Computed values

At the SevenNet-l3i5 (machine-learned potential) level, Hf2YLaO7 [Imma, No. 74] shows a bulk elastic modulus of 167 GPa.

Measurements on MgS (Fm-3m) find a bulk modulus of 78.9 GPa. According to PBE, rock-salt MgS [Fm-3m] has a bulk elastic modulus of 75 GPa.

At the MACE-MPA-0+D3(BJ) (machine-learned potential) level, Al2CdTe4 [Fd-3m, No. 227] shows a bulk elastic modulus of 53 GPa.

At the SevenNet-0 (machine-learned potential) level, CsCl-type AlRh shows a bulk elastic modulus of 207 GPa.

At the EAM (force field) level, Cu2NiCo [P3m1, No. 156] shows a bulk elastic modulus of 142 GPa.

According to MACE-MPA-0 (machine-learned potential), CdLi2SiSe4 [I-4, No. 82] has a bulk elastic modulus of 32 GPa.

At the PBE level, fluorite-type PtGa2 [Fm-3m] shows a bulk elastic modulus of 110 GPa.

At the LDA level, Ba2SbTaO6 [Fm-3m, No. 225] shows a bulk elastic modulus of 153 GPa.

Experiment gives Ag (Fm-3m) a bulk modulus of 104 GPa (fcc). According to LDA, Ag has a bulk elastic modulus of 152 GPa.

According to PET-OMAD-S (machine-learned potential), ordered In0.5Ga0.375Al0.125N [Pm, No. 6] has a bulk elastic modulus of 153 GPa.

According to MACE-MPA-0 (machine-learned potential), SnAu [Pm-3m, No. 221] has a bulk elastic modulus of 68 GPa.

In experiments on NbP (I41md), the bulk modulus is 207 GPa (synchrotron XRD in a diamond anvil cell). At the MACE-MPA-0 (machine-learned potential) level, NbP [Fm-3m, No. 225] shows a bulk elastic modulus of 138 GPa.

According to PET-OMat-S (machine-learned potential), Ni2InSb [P4/mmm] has a bulk elastic modulus of 105 GPa.

At the r2SCAN level, ordered In0.75Al0.25N [R-3m, No. 166] shows a bulk elastic modulus of 203 GPa.

At the PBE level, ordered Sn0.5Ge0.5 [P63/mmc, No. 194] shows a bulk elastic modulus of 47 GPa.

At the PET-OMat-S (machine-learned potential) level, B2 Mo0.5W0.5 shows a bulk elastic modulus of 273 GPa.

As measured, InAs (F-43m) has a bulk modulus of 61 GPa. According to BLYP, wurtzite InAs [P63mc, No. 186] has a bulk elastic modulus of 38 GPa.

Measurements on ZnTe (F-43m) find a bulk modulus of 52 GPa (zincblende, powder, high-pressure XRD). At the PBEsol level, ZnTe [F-43m] shows a bulk elastic modulus of 51 GPa.

According to PET-OMAD-S (machine-learned potential), ordered Mg0.25Cd0.75S0.5Te0.5 [P3m1, No. 156] has a bulk elastic modulus of 48 GPa.

According to MACE-MPA-0 (machine-learned potential), PdCoFe2 [P4/mmm, No. 123] has a bulk elastic modulus of 176 GPa.

In the lab, unstrained BaTiO3 (cubic perovskite, Pm-3m) shows a bulk modulus of 200 GPa. According to MACE-MPA-0 (machine-learned potential), BaTiO3 [Pm-3m] (on the lattice of BaSnO3) has a bulk elastic modulus of 98 GPa.

At the Stillinger-Weber (force field) level, Hg4Cd3S4Se3 [R3m, No. 160] shows a bulk elastic modulus of 59 GPa.

At the PET-OMat-S (machine-learned potential) level, NiCo3Ge2Si2 [Pm, No. 6] shows a bulk elastic modulus of 164 GPa.

When GeTe (R3m) is measured, the bulk modulus is 49.9 GPa. At the PBE level, cubic GeTe shows a bulk elastic modulus of 49 GPa.